DFT results

N5 Nb3 V2 (I4/mmm, no. 139) was studied in PET-OMat-S (machine-learned potential), where its C44 equals 86.78 GPa, its Poisson's ratio from the Hill-averaged bulk and shear moduli equals 0.303, its isotropic aggregate VP equals 7.848 km s⁻¹, its transverse sound velocity vt of the polycrystalline aggregate equals 4.171 km s⁻¹ and its elastic Debye temperature θD equals 638.5 K.

In2 Li1 Lu2 Zn1 (P-6m2, no. 187) was studied in PET-OMat-S (machine-learned potential), where its C44 equals 27.77 GPa, its Poisson's ratio from the Hill-averaged bulk and shear moduli equals 0.272, its isotropic aggregate VP equals 3.382 km s⁻¹, its transverse sound velocity vt of the polycrystalline aggregate equals 1.892 km s⁻¹ and its elastic Debye temperature θD equals 223.3 K.

GaInSb2 (P3m1) was studied in DFT-PBE (remark: doubtful), where its C44 equals 18.72 GPa, its Poisson's ratio from the Hill-averaged bulk and shear moduli equals 0.260, its estimated Vickers hardness (empirical correlation) equals 3.445 GPa, its isotropic aggregate VP equals 3.643 km s⁻¹, its transverse sound velocity vt of the polycrystalline aggregate equals 2.075 km s⁻¹ and its elastic Debye temperature θD equals 212.9 K.

Al1 In5 Pt3 (P3m1, no. 156) was studied in MACE-MPA-0 (machine-learned potential), where its C44 equals 21.90 GPa.

ScAl5N6 (R3) was studied in SevenNet-l3i5 (machine-learned potential), where its C44 equals 100.3 GPa, its Poisson's ratio from the Hill-averaged bulk and shear moduli equals 0.280, its isotropic aggregate VP equals 9.658 km s⁻¹, its transverse sound velocity vt of the polycrystalline aggregate equals 5.340 km s⁻¹ and its elastic Debye temperature θD equals 791.9 K.

Hf3Co3GeSi2 (P-6) was studied in SevenNet-l3i5 (machine-learned potential), where its C44 equals 78.09 GPa, its Poisson's ratio from the Hill-averaged bulk and shear moduli equals 0.349, its isotropic aggregate VP equals 4.924 km s⁻¹, its transverse sound velocity vt of the polycrystalline aggregate equals 2.372 km s⁻¹ and its elastic Debye temperature θD equals 324.1 K.

Cd1 Hg3 Mg2 O6 (R3, no. 146) was studied in MACE-MPA-0 (machine-learned potential), where its C44 equals 12.31 GPa.

Within PET-OMat-S (machine-learned potential), Al1 Cu2 Ir1 (R3m, no. 160) is found to have a C44 of 33.33 GPa, a Poisson's ratio from the Hill-averaged bulk and shear moduli of 0.407, an isotropic aggregate VP of 4.510 km s⁻¹, a transverse sound velocity vt of the polycrystalline aggregate of 1.789 km s⁻¹ and an elastic Debye temperature θD of 256.2 K.

Cl1 Mn2 P1 (P3m1, no. 156) was studied in PET-OMat-S (machine-learned potential) (remark: not the ground state), where its C44 equals 20.67 GPa, its Poisson's ratio from the Hill-averaged bulk and shear moduli equals 0.239, its isotropic aggregate VP equals 4.853 km s⁻¹, its transverse sound velocity vt of the polycrystalline aggregate equals 2.842 km s⁻¹ and its elastic Debye temperature θD equals 375.9 K.

Within SevenNet-l3i5 (machine-learned potential), S4 Ta3 (P63/m, no. 176) is found to have a C44 of 54.63 GPa, a Poisson's ratio from the Hill-averaged bulk and shear moduli of 0.274, an isotropic aggregate VP of 4.360 km s⁻¹, a transverse sound velocity vt of the polycrystalline aggregate of 2.434 km s⁻¹ and an elastic Debye temperature θD of 301.2 K.

Gd1 K1 O6 Sn2 (P4/mmm, no. 123) was studied in MACE-MPA-0 (machine-learned potential), where its C44 equals 75.00 GPa.

Al4 As1 P2 Sb1 (R3m, no. 160) was studied in GFN1-xTB (tight binding), where its C44 equals 7.43 GPa, its Poisson's ratio from the Hill-averaged bulk and shear moduli equals 0.388, its estimated Vickers hardness (empirical correlation) equals 2.533 GPa, its isotropic aggregate VP equals 5.173 km s⁻¹, its transverse sound velocity vt of the polycrystalline aggregate equals 2.212 km s⁻¹ and its elastic Debye temperature θD equals 264.9 K.

Al1 Co4 Fe2 In1 (R-3m, no. 166) was studied in MACE-MPA-0 (machine-learned potential), where its C44 equals 74.10 GPa.

Within MACE-MPA-0 (machine-learned potential), As3 Ga1 In2 (P3m1, no. 156) is found to have a C44 of 19.78 GPa, a Poisson's ratio from the Hill-averaged bulk and shear moduli of 0.315, an estimated Vickers hardness (empirical correlation) of 3.342 GPa, an isotropic aggregate VP of 3.968 km s⁻¹, a transverse sound velocity vt of the polycrystalline aggregate of 2.061 km s⁻¹ and an elastic Debye temperature θD of 226.6 K.

zirconium silicon selenide (P4/nmm, no. 129) (in the unit cell of ZrSiS) was studied in DFT-PBE, where its C44 equals 104.1 GPa, its Poisson's ratio from the Hill-averaged bulk and shear moduli equals 0.250, its isotropic aggregate VP equals 6.725 km s⁻¹, its transverse sound velocity vt of the polycrystalline aggregate equals 3.881 km s⁻¹ and its elastic Debye temperature θD equals 497.7 K.

cobalt monoaluminide (Pm-3m, no. 221) (in the unit cell of RuAl) was studied in DFT-PBEsol, where its C44 equals 89.97 GPa, its maximum local spin moment equals 0.000 μB, its Poisson's ratio from the Hill-averaged bulk and shear moduli equals 0.198, its isotropic aggregate VP equals 5.846 km s⁻¹, its transverse sound velocity vt of the polycrystalline aggregate equals 3.587 km s⁻¹ and its elastic Debye temperature θD equals 498.1 K. Experimentally, unstrained CoAl (Pm-3m) has a Debye temperature of 630 K (calorimetric, adiabatic low-temperature calorimetry).